Calculated properties

Compound & Space group & Case & Theory & Remark & Result & lab value \\
\hline
Mn5Ga & C2/m & (010) surface & DFT (r2SCAN) & - & work function 4.31 eV & - \\
wolframite-type ScTaO$_4$ & - & - & DD-r²SCANH with spin-orbit coupling & - & bandgap difference (lowest direct − fundamental, DD-r2SCANH) 0.00 eV & - \\
Al4Se3 & Pnnm & - & r²SCAN+rVV10 & - & density ρ 3.77 g/cc; E$_{compound}$ − E$_{competing}$ phases 255 meV atom⁻¹; cohesive energy 3.75 eV atom⁻¹ & - \\
SrAcIn$_4$Bi$_4$ & P$\bar{3}$m1 & - & r²SCAN+rVV10 & - & modulus of elasticity in shear 7 GPa; modulus of elasticity in tension 19 GPa & - \\
Ga3Sb(NO2)4(NO3)16 & I-4 & - & DFT (r2SCAN) & - & electronic contribution to the dielectric constant from r2SCAN 2.33 & - \\
La$_2$NiSb & Pnma & - & r²SCAN+rVV10 & another defect is cheaper & lowest antisite pair formation energy 2.03 eV & - \\
Sr$_3$Nb$_2$O$_7$(103) surface & I4/mmm & - & DFT (r2SCAN) & - & work function 2.78 eV & - \\
Fe$_5$Ga$_3$Ge$_2$ & P4/mmm & - & DFT (r2SCAN) & - & net spin moment 0.00 Bohr magnetons per atom & - \\
Sc4As2O & I4/mmm & (101) surface & DFT (r2SCAN) & - & molecular NH$_3$ adsorption energy (DFT, r2SCAN) -1.09 eV & - \\
hcp Zn & - & - & DFT (r2SCAN) & - & volume per atom 14.3 Å³ per atom & volume 15.21 Å³/atom (diffraction) \\
Cu$_8$Ga(211) surface & I4/mmm & - & r²SCAN+rVV10 & - & work function 4.53 eV & - \\
211 MAX phase Zr$_2$AlC & - & dilute Be solute & DFT (r2SCAN) & - & heat of solution of beryllium on the carbon sublattice 2.32 eV; E$_{sol}$(Be_C) at the solubility limit 2.57 eV; misfit volume of substitutional beryllium on the carbon sublattice 8.6 Å^3 & - \\
BaMg$_5$Cu$_2$ & Immm & - & DFT (r2SCAN) & - & formation energy from the elements -0.05 eV atom⁻¹ & - \\
Ca2ZnWO6 & P21/c & - & DFT (r2SCAN) & - & bulk modulus K 157 GPa & - \\
Cu$_2$ZnSiTeS$_3$ & Cm & - & DFT (r2SCAN) & - & bulk modulus K 76 GPa & - \\
CuHgInTe$_3$ & Cc & carriers: holes & HSE06 with spin-orbit coupling where it matters, averaged at 300 K, over all directions & - & ⟨m$_h$*⟩ (HSE06) 0.38 m₀ & - \\
MgAg$_7$ & Fm$\bar{3}$m & - & DFT (r2SCAN) & - & modulus of elasticity in shear 27 GPa; modulus of elasticity in tension 74 GPa & - \\
CeSiBO5 & P31 & - & DFT (r2SCAN) & the magnetic order is undecided & maximum magnetic moment on an individual atom 0.95 Bohr magnetons; magnetisation μ$_{0M}$ 0.13 T; energy of the lowest non-ferromagnetic order relative to the ferromagnetic state 0.0 meV per magnetic atom & - \\
ordered ZnTe$_{0.25}$Se$_{0.5}$S$_{0.25}$ & I$\bar{4}$2m & - & G₀W₀@r²SCAN & - & calculated G0W0 band gap 2.73 eV & - \\
MnFeCoNi(331) surface & F$\bar{4}$3m & - & DFT (r2SCAN) & - & surface energy per unit area 2.44 J/m² & - \\
alpha-Ga$_4$GeO$_8$ & - & - & HSE06 (on a learned potential's structures, which DFT didn't relax again where its forces were small, with any size correction from that potential's own relaxations, and in HSE06's lattice) & - & E$_m$ (Cu_i, lowest-barrier path, HSE06) 0.106 eV & - \\
Sr$_4$GeAs$_4$ & P$\bar{4}$3n & - & r²SCAN+rVV10 & - & volume per atom 29.0 Å³ per atom & - \\
YSc$_3$O$_6$ & Ia$\bar{3}$ & - & PBEsol, at the ground state's structure & - & estimated energy separation from the Ce³⁺ 5d state to the conduction band minimum 0.18 eV & - \\
ScTiB$_4$(10$\bar{1}$3) surface & P6/mmm & - & DFT (r2SCAN) & - & work function 3.98 eV & - \\